Simulation summary

Crystal & Space group & System & expt. & Functional & Remark & Theoretical band-gap energy [eV] \\
\hline
cubic caesium cadmium chloride & Pm$\bar{3}$m & - & CsCdCl3 (P63/mmc): optical gap = 4.75 eV (optical absorption) & r²SCAN+rVV10 & - & 2.5 \\
Ti$_{2}$GeSiO$_{8}$ & C2/m & keeping the Sn$_{2}$GeSiO$_{8}$ lattice & - & HSEsol & - & 2.4 \\
RuO$_{4}$ (ruthenium(VIII) oxide) & P$\bar{4}$3n & under an applied pressure of 0.5 GPa & - & HSE06@PBE & - & 3.7 \\
GaAlNP & P3m1 & [11$\bar{2}$0]–[1$\bar{1}$00] shear strain: +4.5% & - & HSE06 & doubtful: the step to a band edge, which was taken from another method's bands, may not hold here & 0.0 \\
SnGe3Si8 & P3m1 & +1.2% biaxial strain in the (0001) plane & - & PBE+rVV10L & - & 0.0 \\
SnSi$_{7}$C$_{8}$ & Pm & [010]–[100] shear strain: +1.5% & - & WC & - & 1.4 \\
WS$_{2}$ (tungsten disulphide) & P6$_{3}$/mmc & under biaxial strain of -1.5% in the (0001) plane & unstrained WS2 (P63/mmc): band gap = 1.3 eV (approximate) & GFN1-xTB (tight binding) & - & 1.8 \\
Pb$_{2}$Ge$_{5}$Si$_{5}$ & Pm & - & - & PBE0 & - & 0.0 \\
Mo$_{4}$SeTe$_{7}$ & Pm & - & - & rev-vdW-DF2 & - & 0.7 \\
ZrI$_{4}$ (zirconium tetraiodide) & P$\bar{4}$3m & under biaxial strain of +1% in the (001) plane & - & mBJ & - & 2.8 \\
GeZnO2 & P21/m & - & - & rSCAN & - & 1.3 \\
YSc$_{2}$In$_{2}$N$_{5}$ & I4mm & - & - & HSEsol & - & 1.6 \\